compound; symmetry; case; functional; remark; result; measured
InGaAsP; Pmm2; -; PET-OMAD-S (machine-learned potential); -; "shear modulus (Hill average) 32.07 GPa; Young's modulus (Hill average) 82.47 GPa"; -
monoclinic KSc2AgO4; C2/m; -1.5% uniaxial strain along [100]; PBEsol; -; theoretical band gap 2.18 eV; -
tetragonal CrNi3Tl2Se4; P-4m2; -; r²SCAN; doubtful; "density of states within about 0.2 eV of the Fermi level 0.898 states/eV per atom; spin polarisation near the Fermi level 18.40 %; largest spin moment on one atom 3.344 μB"; -
rock-salt CsBr; Fm-3m; -; PBEsol; without LO-TO splitting; top optical phonon 73 cm-1; CsBr (Pm-3m): highest zone-centre phonon = 76.39 cm⁻¹ (measured phonon dispersion)
orthorhombic MgZnF4; Cmmm; -0.75% biaxial strain in the (001) plane; HSE06@PBE; -; theoretical band gap 7.68 eV; -
tetragonal ZrCuAl2; P4/nmm; -; PBEsol; -; bulk modulus 109 GPa; -
hexagonal ZrCo6Ge3Si3; P-6m2; -; r²SCAN; -; volume 12.4 Å³/atom; -
cubic Al4SbP3; P-43m; -; HSE06; -; theoretical smallest direct gap 1.203 eV; -
tetragonal scandium tantalate (ScTaO4); I-4m2; -3% uniaxial strain along [100]; r²SCAN; -; volume 13.1 Å³/atom; -
orthorhombic zirconium titanate (ZrTiO4); Pmn2_1; +1% biaxial strain in the (001) plane; PBE; -; volume 19.3 Å³/atom; -
tetragonal CdZnC4N4S4; I-4; -1.2% uniaxial strain along [001]; PBEsol; -; "lattice constant a 11.05 Å; lattice constant c 4.625 Å; density 2.409 g/cm³; mean distance to the nearest neighbour 1.459 Å; shortest distance from C to its first shell of neighbours 1.175 Å; longest distance from C to its first shell of neighbours 1.175 Å"; unstrained CdZnC4N4S4 (I-4): a = 11.135, c = 4.376 Å (X-ray diffraction)
TaFeGe; P-62m; spins ferromagnetic; r2SCAN+rVV10; doubtful: it relaxed to a cell whose proportions differ from the given one's by over 8%; volume 14.1 Å³/atom; -
tetragonal YBaCuCrO5; P4mm; -; CHGNet 0.3.0 (machine-learned potential); -; "shear modulus (Hill average) 39.19 GPa; Young's modulus (Hill average) 103.3 GPa; elastic constant C11 209.8 GPa; elastic constant C12 120.4 GPa; elastic constant C13 54.42 GPa; elastic constant C33 91.38 GPa"; -
Sm2FeAl; Pbcm; -; PBE; -; "lattice constant a 5.588 Å; lattice constant b 11.23 Å; lattice constant c 5.788 Å"; -
orthorhombic PtPd2Ni3Si3; Amm2; +1.6% biaxial strain in the (010) plane; PBE; -; "longest distance from Si to its first shell of neighbours 2.650 Å; strain normal to the (010) plane -1.901 %"; -
HfZrS4; -; sheet; LDA; -; electron affinity 5.49 eV; -
tetragonal Pb2SnTiO6; P4/mmm; at 6 GPa; CHGNet 0.3.0 (machine-learned potential); -; volume 12.8 Å³/atom; -
tetragonal Ni2GaAl; P4/mmm; -; r²SCAN; -; "density of states within about 0.2 eV of the Fermi level 0.413 states/eV per atom; mean Fermi velocity 7.100 10⁵ m/s"; -
alpha-BiB3O6; C2; -; PBE; -; lowest optical phonon at the zone centre (negative if imaginary) 109.7 cm⁻¹; -
rocksalt sodium iodide; -; -; PBEsol; -; mean electron mass 0.28 m_e; -
rocksalt sodium bromide; Fm-3m; -; GW (G0W0@LDA); -; theoretical band gap 6.54 eV; band gap = 7.5 eV (NaCl structure, approximate value)
trigonal InGaSb2; P3m1; +1% biaxial strain in the (0001) plane; PET-OMat-S+D3(BJ) (machine-learned potential); -; "energy relative to the unstrained cell 1.803 meV/atom; mean in-plane stress, positive in tension 0.891 GPa"; -
cubic MnPd2Ge; Fm-3m; on the lattice of MnCo2Ge; r²SCAN; -; lowest optical phonon at the zone centre (negative if imaginary) 201.3 cm⁻¹; -
tetragonal NaMnBi; P4/nmm; -0.75% biaxial strain in the (110) plane; TASK; -; net moment 0.00 μB/atom; -